First-principles data

Experimentally, C4H17B11 (P21/m) has a volume of 9.33 Å³/atom (293 K, diffraction). According to r2SCAN+rVV10, C4H17B11 [P2_1/m] has an atomic volume of 8.5 Å^3/atom.

In experiments on Al2O3 (R-3c), the volume is 8.49 Å³/atom (diffraction). According to r²SCAN, Al2O3 [R3m] has an atomic volume of 9.0 Å^3/atom.

According to r²SCAN, CaAgGa [Imm2] has an atomic volume of 21.8 Å^3/atom.

At the r²SCAN level, MnCu3Zn4 [Pmma] shows an atomic volume of 12.9 Å^3/atom.